{"formula": "Al5Ga2Sb7", "sg": "R3m", "xc": "optB88-vdW", "electron band mass [mₑ]": 0.06}
{"formula": "Co9CuFe2", "sg": "P4/mmm", "xc": "r2SCAN", "formation energy [eV atom⁻¹]": 0.01}
{"formula": "STe3TiV", "sg": "P3m1", "xc": "r2SCAN+rVV10", "formation energy [eV atom⁻¹]": -0.79}
{"formula": "AgTi2Zr2", "sg": "Cmmm", "xc": "EAM (force field)", "G_Hill [GPa]": 28.81, "Hill Young's modulus E_H [GPa]": 79.09, "isotropic Poisson ratio (VRH)": 0.373, "v_L (polycrystal) [km/s]": 4.681, "speed of sound (shear waves, polycrystal) [km/s]": 2.110, "θ_D^el [K]": 261.8}
{"formula": "As2CsFe2", "sg": "I4/mmm", "expt.": "band gap 0 eV (122-type iron pnictide, metallic, no gap)", "xc": "PBEsol+DMFT", "calculated energy band gap [eV]": 0.00}
{"formula": "AuCs3PRb2Sb", "sg": "R3m", "xc": "mBJ", "electron band mass [mₑ]": 0.62}
{"formula": "Al3La2Pd4Si", "sg": "P-4m2", "case": "biaxially strained by +2.4% in the (100) plane", "xc": "HSE06", "calculated energy band gap [eV]": 0.00}
{"formula": "Au3B2", "sg": "Imma", "xc": "r2SCAN", "formation energy [eV atom⁻¹]": 0.68}
{"formula": "Hg5MgSe5Te", "sg": "Pmm2", "xc": "r2SCAN", "formation energy [eV atom⁻¹]": -0.40}
{"formula": "Al4CaMg4N8Sr", "sg": "P1", "xc": "PBEsol", "calculated energy band gap [eV]": 2.31}
{"formula": "Ga2O6Ti7", "sg": "C2/m", "xc": "PET-OMat-S (machine-learned potential)", "G_Hill [GPa]": 84.09, "Hill Young's modulus E_H [GPa]": 214.6, "isotropic Poisson ratio (VRH)": 0.276, "v_L (polycrystal) [km/s]": 7.212, "speed of sound (shear waves, polycrystal) [km/s]": 4.010, "θ_D^el [K]": 579.5}
{"formula": "GeSn11", "sg": "P31m", "case": "+3% shear strain between [0001] and [1-100]", "xc": "PBEsol", "density of electronic states g(E) within roughly 0.4 eV on either side of the Fermi level [states/eV per atom]": 0.101, "energy difference ΔE with respect to the unstrained lattice [meV atom⁻¹]": 1.747, "σ_shear [GPa]": 0.553}
{"formula": "CN2OS2", "sg": "P212121", "xc": "rev-vdW-DF2", "calculated energy band gap [eV]": 2.16}
{"formula": "Ni3Si2Y", "sg": "P6/mmm", "xc": "r2SCAN", "atomic volume [Å^3/atom]": 13.7}
{"formula": "PtRh6", "sg": "C2/m", "xc": "optB88-vdW", "remark": "doubtful: it includes the strain energy of another functional's geometry", "formation energy [eV atom⁻¹]": 0.00}
{"formula": "AlNiScZn", "sg": "F-43m", "xc": "HSE06", "remark": "without LO-TO splitting", "highest Γ-point phonon frequency [cm-1]": 285}